{"formula": "Ta4WCr", "sg": "P4/mmm", "xc": "HSE06 hybrid DFT", "atomic volume [Å³ per atom]": 16.6}
{"formula": "ottemannite (Sn2S3)", "sg": "Pnma", "case": "+0.5% uniaxial strain along [010]", "lab value": "unstrained Sn2S3 (Pnma): volume 23.34 Å³/atom (diffraction)", "xc": "r2SCAN meta-GGA", "atomic volume [Å³ per atom]": 24.9}
{"formula": "ordered Cd0.25Zn0.75S", "sg": "R3m", "case": "at 6 GPa", "xc": "PBEsol+U", "atomic volume [Å³ per atom]": 19.3}
{"formula": "YLuCuO2", "sg": "I4mm", "xc": "optPBE-vdW", "atomic volume [Å³ per atom]": 17.4}